[r2SCAN+rVV10] hexagonal Ba2Pd (space group P63mc, No. 186): Ba 5p electron count per atom (filled states) = 6.0, occupied Ba 5p band center relative to the Fermi level = -14.30 eV, Pd 4d electron count per atom (filled states) = 9.7, occupied Pd 4d band center relative to the Fermi level = -3.00 eV
[r2SCAN] tetragonal SrIrAgGe (space group P4/nmm, No. 129): resistivity–mean free path product along the worst axis = 27.1 ×10⁻¹⁶ Ω m²
[r2SCAN] monoclinic K5Y2Si4O13F (space group P21/m, No. 11): volume = 14.8 Å³/atom
[HSE06] monoclinic Co(HSeO3)2·2H2O (space group P21/c, No. 14): computed energy gap = 4.43 eV
[r2SCAN] orthorhombic ScZrGa3 (space group Cmcm, No. 63): volume = 18.2 Å³/atom
[r2SCAN] tetragonal VMo5Si2 (space group P-4m2, No. 115): principal EFG component Vzz at the V site = 0.07 ×10²¹ V/m², vanadium electric field gradient (EFG) asymmetry parameter = 0.00, absolute value of eQV_zz/h at the vanadium nucleus = 0.092 MHz, highest zero-field quadrupole resonance frequency of the V nuclei = 0.020 MHz, principal EFG component Vzz at the Si site = -0.56 ×10²¹ V/m², silicon electric field gradient (EFG) asymmetry parameter = 0.29
[r2SCAN+rVV10] orthorhombic La3Sb2Se (space group Fddd, No. 70): formation energy per atom = -1.78 eV atom⁻¹
[r2SCAN] tetragonal VFe2Zn (space group P4/mmm, No. 123): 400–700 nm absorption cross section per volume of a sphere in water in the small-particle limit = 11 μm²/μm³, 700–1350 nm absorption cross section per volume of a sphere in water in the small-particle limit = 3.0 μm²/μm³
[r2SCAN] tetragonal YMg2Sn (space group P4/mmm, No. 123): principal EFG component Vzz at the Y site = 0.92 ×10²¹ V/m², yttrium electric field gradient (EFG) asymmetry parameter = 0.00, principal EFG component Vzz at the Mg site = -1.11 ×10²¹ V/m², magnesium electric field gradient (EFG) asymmetry parameter = 0.68, absolute value of eQV_zz/h at the magnesium nucleus = 5.32 MHz, highest zero-field quadrupole resonance frequency of the Mg nuclei = 1.48 MHz
[r2SCAN] orthorhombic PdAl3 (space group Pnma, No. 62): interband ε2 at 0.5 eV = 45, interband ε2 at 0.75 eV = 25, interband ε2 at 1 eV = 17, interband ε2 at 1.25 eV = 18, interband ε2 at 1.5 eV = 25, interband ε2 at 2 eV = 27
[r2SCAN+rVV10] PdBiSb (space group F-43m): Sb 5s electron count per atom (filled states) = 1.8, occupied Sb 5s band center relative to the Fermi level = -9.22 eV, Sb 5p electron count per atom (filled states) = 3.3, occupied Sb 5p band center relative to the Fermi level = -3.34 eV
[r2SCAN] cubic thulium mononitride (space group Fm-3m, No. 225): Pugh's ductility index (B/G) = 1.26, longitudinal speed of sound = 5.91 km/s, vt = 3.67 km/s, average sound velocity = 4.04 km/s, Debye temperature = 503 K, amorphous limit of the lattice thermal conductivity = 1.3 W m-1 K-1
[r2SCAN] LaNiPdSbAs (space group P4/nmm): interband ε2 at 0.5 eV = 73, interband ε2 at 0.75 eV = 37, interband ε2 at 1 eV = 21, interband ε2 at 1.25 eV = 14, interband ε2 at 1.5 eV = 16, interband ε2 at 2 eV = 15
[r2SCAN+rVV10] rhombohedral Ru(CO)3(BF4)2·3H2O (space group R-3, No. 148): Ru 4d electron count per atom (filled states) = 6.7, occupied Ru 4d band centre relative to the VBM = -1.71 eV, H 1s electron count per atom (filled states) = 0.3, occupied H 1s band centre relative to the VBM = -6.86 eV, B 2p electron count per atom (filled states) = 0.8, occupied B 2p band centre relative to the VBM = -5.18 eV
[r2SCAN+rVV10] orthorhombic Li2Ba4Cd3P6 (space group Cmcm, No. 63): energy spacing of the two uppermost valence bands = 0.00 eV
[r2SCAN+U+rVV10] trigonal K2LiCrBr6 (space group P-3m1, No. 164): mass density = 3.60 g/cm^3
[r2SCAN+rVV10 shifted to the HSE06 gap] triclinic C7H4AsF7N4S3 (space group P-1, No. 2): computed absorption onset energy minus bandgap = 0.21 eV, energy at which direct absorption first reaches 10 per micrometre = 2.85 eV, optical absorption coefficient for vertical transitions at a wavelength of 589 nm = 0.00 per μm, photovoltaic efficiency limit of a 0.5 μm film from direct optical transitions = 10.3 %
[r2SCAN] orthorhombic ScAgAu2 (space group Pmmn, No. 59): formation energy per atom = -0.58 eV atom⁻¹
[r2SCAN] Pt2CuAu8 (space group C2/m): interband ε2 at 0.5 eV = 54, interband ε2 at 0.75 eV = 24, interband ε2 at 1 eV = 19, interband ε2 at 1.25 eV = 17, interband ε2 at 1.5 eV = 17, interband ε2 at 2 eV = 15
[r2SCAN+rVV10] triclinic C7H10FO7PS (space group P-1, No. 2): energy spacing of the two uppermost valence bands = 0.04 eV
[r2SCAN] Sc2Co2Zn (space group Immm): nearest-neighbour spacing d(Co–Co) = 2.25 Å, distance between the nearest cobalt and zinc atoms = 2.49 Å, distance between the nearest scandium and cobalt atoms = 2.62 Å
[r2SCAN+U] trigonal CsUNb2O8 (space group P-3m1, No. 164): μ_U = 0.90 μB
[r2SCAN with spin–orbit coupling] orthorhombic SrYAgSe3 (space group Pnma, No. 62): r2SCAN gap with SOC = 1.66 eV
[r2SCAN+U] triclinic copper metagermanate (space group P-1, No. 2): volume = 11.3 Å³/atom [experimental value: CuGeO3 (Pmma): volume = 11.98 Å³/atom (diffraction)]
[r2SCAN+rVV10] triclinic LiAg2IBr6 (space group P1, No. 1): formation energy per atom = -0.48 eV atom⁻¹
[r2SCAN] rhombohedral caesium hexafluorophosphate (space group R-3m, No. 166): formation energy per atom = -3.04 eV atom⁻¹ [experimental value: CsPF6 (Fm-3m): formation enthalpy = -2379 kJ/mol (298 K)]
[r2SCAN] Ag5Au (space group Amm2): volume = 17.4 Å³/atom
[r2SCAN+U] CsMo3O9 (space group C2/m): energy above the convex hull = 34 meV/atom, mass density = 4.63 g/cm^3
[r2SCAN] orthorhombic Y6Mg5Ag (space group Cmmm, No. 65): formation energy per atom = -0.13 eV atom⁻¹
[r2SCAN] orthorhombic La5RuGe2 (space group Pbam, No. 55): absolute value of eQV_zz/h at the germanium nucleus = 15.9 MHz, highest zero-field quadrupole resonance frequency of the Ge nuclei = 2.64 MHz
[HSE06] NH4Zn4(NH3)(PO4)3 (space group P-1): computed min. direct gap = 5.87 eV, computed band gap in the presence of spin-orbit coupling = 5.79 eV
[r2SCAN+U] monoclinic SrVO3 (space group P21/m, No. 11): magnetic moment per atom = 0.20 Bohr magnetons per atom